Q: What does OFR2 give for AuInSn (I4/mmm)?
A: The density of states within about 0.2 eV of the Fermi energy is 0.442 states/eV per atom.

Task: estimate the rVV10 result for CS14 (R-3m).
Answer: mean atomic volume 25.4 Å³ per atom
When CS14 (R-3m) is measured, the volume is 25.30 Å³/atom (diffraction).

Q: What does LDA give for HfV (Pm-3m) (up-up-down-down antiferromagnetic order)?
A: The net spin moment is 0.00 μ_B/atom.

Q: What does GGA-PBEsol give for Cu11Ru (C2/m)?
A: The θD from the mean sound velocity is 367.2 K.

Q: What does BEEF-vdW give for BiSe3Te (P21/m) (external pressure of 2 GPa)?
A: The calculated energy gap is 0.00 eV.

Q: What does HSE06 give for HgMg6S2Te8Zn3 (Cm) (ε_biax = -1% in the (100) plane)?
A: The longest Mg–neighbour distance in the first coordination sphere is 2.786 Å and the lattice strain perpendicular to the (100) planes is 0.701 %.

Task: estimate the GGA-PBEsol result for O8Sr2Zr3 (C2/m) (external pressure of 12 GPa).
Answer: reciprocal of the direction-averaged inverse hole effective mass 1.866 m₀

Q: What does GGA-PBEsol give for Mn3MoTe4 (P-43m) (remark: doubtful)?
A: The density of states within about 0.2 eV of the Fermi energy is 0.995 states/eV per atom, the spin polarization P close to the Fermi level is 4.88 % and the largest local magnetic moment (spin contribution) is 3.380 μ_B.